First-principles data

double perovskite Ba2MgWO6 [Fm-3m], -1.5% uniaxial strain along [001] | PBE | average volume per atom 13.6 Å^3/atom [experiment: unstrained Ba2MgWO6 (Fm-3m): volume = 13.32 Å³/atom (diffraction)]
AlYSc2O6 [R32] | PBE | average volume per atom 12.2 Å^3/atom